SnCaO₂ (space group P4mm) by PBE+D3(BJ) => cell volume per atom 17.1 Å^3/atom
HgCdSe₂ (space group P3m1), -2.4% uniaxial strain along [1-100] by DFT (PBE) => minimum optical phonon frequency ω_min at the Γ point (imaginary modes negative) 26.35 cm^-1
AlInSc₂N₄ (space group Cmmm), -1% uniaxial strain along [100] by MACE-MPA-0 (machine-learned potential) => cell volume per atom 11.1 Å^3/atom
AlScN₂ (space group P3m1), at 6 GPa by DFT-LDA => mean clamped-ion dielectric constant 5.924
InGaS2 (space group P-6m2) by optB86b-vdW => cell volume per atom 24.1 Å^3/atom
SnHfPb₂O₆ (space group P4mm), +1% biaxial strain in the (001) plane by HSE06@PBE => computed lowest direct band-gap energy E_dir 3.606 eV
SnGeO4 (space group P21/c), -1% biaxial strain in the (001) plane by vdW-DF2 => cell volume per atom 12.0 Å^3/atom
Cs2AgYCl6 (space group Fm-3m) by AM05 => bulk modulus K 25 GPa
rhombohedral germanium selenide (space group R3m) by HSE06@PBE => computed lowest direct band-gap energy E_dir 0.434 eV [experimental value: GeSe (Pnma): smallest direct gap = 1.15 eV (single crystal, room-temperature absorption)]
GaScY₂N₄ (space group Cm) by DFT (r2SCAN) => cell volume per atom 12.8 Å^3/atom
BPS₄ (boron thiophosphate) (space group I222), +3.6% biaxial strain in the (001) plane, other dimensions held by PBEsol+D3 => strain energy per atom 15.77 meV/atom, half-trace of the in-plane stress tensor (compression negative) 3.307 GPa
BaSrZr2Te6 (space group P-6m2) by PBE+rVV10L => cell volume per atom 33.6 Å^3/atom
Co2GeSi (space group P21), -1.5% uniaxial strain along [001], other dimensions held by DFT (PBE) => ⟨dNN⟩ 2.327 Å, shortest Co–neighbor distance in the first coordination shell 2.281 Å, longest Co bond length in the first coordination shell 2.862 Å
TiBaO₂S (space group Pm) by DFT (PBE) => minimum optical phonon frequency ω_min at the Γ point (imaginary modes negative) 94.61 cm^-1, mean clamped-ion dielectric constant 6.010, n∞ (orientational average) 2.451
MoTa₃Se₈, ultrathin sheet by DFT (PBE) => computed band gap 0.00 eV
PtVTe₄ (space group P2/m), +3% biaxial strain in the (100) plane by PBE+D3(BJ) => N(E) within ~0.2 eV of EF 0.705 states/eV per atom, spin polarization near the Fermi level 52.79 %, maximum local spin moment 1.611 μ_B, strain energy per atom 12.71 meV/atom, half-trace of the in-plane stress tensor (compression negative) 2.631 GPa
NiCoHfSi₂ (space group I4̄m2), +1.5% shear strain between [100] and [001] by DFT (PBEsol) => N(E) within ~0.2 eV of EF 0.693 states/eV per atom, spin polarization near the Fermi level 5.15 %, maximum local spin moment 0.284 μ_B, strain energy per atom 0.991 meV/atom, shear component of the stress tensor 1.631 GPa
NbMoVO₆ (space group Cm) by PET-OMat-S (machine-learned potential) => cell volume per atom 12.5 Å^3/atom
Ga₂SeS, ultrathin sheet by DFT (PBEsol) (remark: doubtful) => VBM depth below vacuum 6.12 eV
ZrTi3N4Cl4 (space group Cmm2) by PBE+D3(BJ) (remark: doubtful) => directional harmonic mean hole mass ⟨1/mh*⟩⁻¹ 0.388 m_0
KFeSe2 (space group C2/c) by DFT (PBEsol) => cell parameter a 7.114 Å, b 11.52 Å, c-axis length 5.422 Å, mass per unit volume 4.097 g/cc, ⟨dNN⟩ 2.565 Å, lattice parameter β (conventional cell) 112.7 °
InSc₂B₂N₅ (space group Immm) by DFT (PBEsol) => N(E) within ~0.2 eV of EF 0.116 states/eV per atom
wurtzite GaP (space group P63mc) by hybrid DFT (HSE06) => computed lowest direct band-gap energy E_dir 2.100 eV [experimental value: GaP (P63mc): band gap = 2.19 eV (nanostructure, film, 10 K, photoluminescence excitation)]
MoWTaTi (space group Cmm2), -0.8% biaxial strain in the (010) plane by DFT (PBE) => cell volume per atom 16.4 Å^3/atom